Calculated properties

- Hf2TiSiO8 (No. 119), (001) biaxial strain, ε = +1%: PET-OMat-S+D3(BJ) (machine-learned potential) atomic volume 11.6 Å3/atom
- AgMg2GaS4 (No. 31): SevenNet-l3i5 (machine-learned potential) atomic volume 22.6 Å3/atom
- ordered Sn2.5Ge0.5C2 (No. 44): PET-MAD-S 1.6 (machine-learned potential) atomic volume 17.9 Å3/atom
- LaBiAl2O6 (No. 164): SevenNet-0 (machine-learned potential) atomic volume 13.4 Å3/atom
- AlB5As6 (No. 38), at 2 gigapascals: GFN1-xTB (tight binding) atomic volume 16.4 Å3/atom
- Li2VNbO6 (No. 38): MACE-MPA-0 (machine-learned potential) atomic volume 14.0 Å3/atom
- IrPdNi2Si2Ge2 (No. 6), (001) biaxial strain, ε = +0.75%: DFT-PBEsol atomic volume 13.9 Å3/atom
- TaSi (No. 65): PW91 atomic volume 15.9 Å3/atom
- Co3NiSb3As5 (Pm): PET-OMat-S (machine-learned potential) atomic volume 17.8 Å3/atom
- rhombohedral Sb (R-3m), at 1.5 GPa: DFT-PBE atomic volume 30.5 Å3/atom [experiment: Sb (R-3m) at ambient pressure: volume 30.20 Å³/atom (diffraction)]
- rock-salt strontium selenide (No. 225): rev-vdW-DF2 atomic volume 30.7 Å3/atom [experiment: volume 30.23 Å³/atom (diffraction)]
- HfNbTi2O8 (No. 47): SevenNet-0 (machine-learned potential) atomic volume 11.6 Å3/atom
- CaMgAsI (Pmm2): WC atomic volume 35.7 Å3/atom
- CrF2 (P21/c), -1.2% biaxial strain in the (100) plane: PBE+D3(BJ) atomic volume 13.2 Å3/atom [experiment: unstrained CrF2 (P21/c): volume 12.96 Å³/atom (diffraction)]
- L11 CoPt (No. 166), uniaxial strain ε = -3% along [0001]: DFT-PBEsol atomic volume 12.9 Å3/atom [experiment: unstrained CoPt (P4/mmm): volume 13.34 Å³/atom (diffraction)]
- VZr2Se6 (No. 164): DFT (LDA) atomic volume 21.7 Å3/atom
- BiRuO3 (No. 161), uniaxial strain ε = -3% along [0001]: DFT-PBEsol atomic volume 11.6 Å3/atom
- RbTlO2 (No. 166): PW91 atomic volume 17.7 Å3/atom
- Ir3VO6 (R3): DFT-PBEsol atomic volume 10.6 Å3/atom
- PbVCSn (Pmm2): PET-MAD-S 1.6 (machine-learned potential) atomic volume 23.1 Å3/atom
- pyrite-type magnesium ditelluride: MACE-MPA-0 (machine-learned potential) atomic volume 30.0 Å3/atom [experiment: volume 28.89 Å³/atom (diffraction)]
- ordered WS1.5Se0.5 (No. 156): PBE+D3(BJ) atomic volume 18.0 Å3/atom
- hexagonal potassium antimonide: CHGNet 0.3.0+D3(BJ) (machine-learned potential) atomic volume 41.1 Å3/atom [experiment: volume 42.02 Å³/atom (diffraction)]
- WMoAl10 (P312), +1.5% uniaxial strain along [1-100]: EAM (force field) atomic volume 17.1 Å3/atom
- LiSc (No. 221): PET-MAD-S 1.6 (machine-learned potential) atomic volume 21.2 Å3/atom
- MgScTe2I (I-4m2): PET-MAD-S 1.6+D3(BJ) (machine-learned potential) atomic volume 34.2 Å3/atom
- TaNbVSi6 (No. 3): DFT-PBE atomic volume 14.1 Å3/atom
- Hf2TiVO8 (No. 12), (001) biaxial strain, ε = -2.4%: PET-OMat-S (machine-learned potential) atomic volume 11.4 Å3/atom
- ReSSe (No. 164): PBE+D3(BJ) atomic volume 17.9 Å3/atom
- SnCuO2 (P4mm): optB88-vdW atomic volume 15.7 Å3/atom
- chalcopyrite cadmium tin arsenide: DFT-r2SCAN atomic volume 28.3 Å3/atom
- bismuth(III) phosphate (No. 141): PET-OMAD-S (machine-learned potential) atomic volume 13.1 Å3/atom [experiment: BiPO4 (P21/m): volume 13.44 Å³/atom (diffraction)]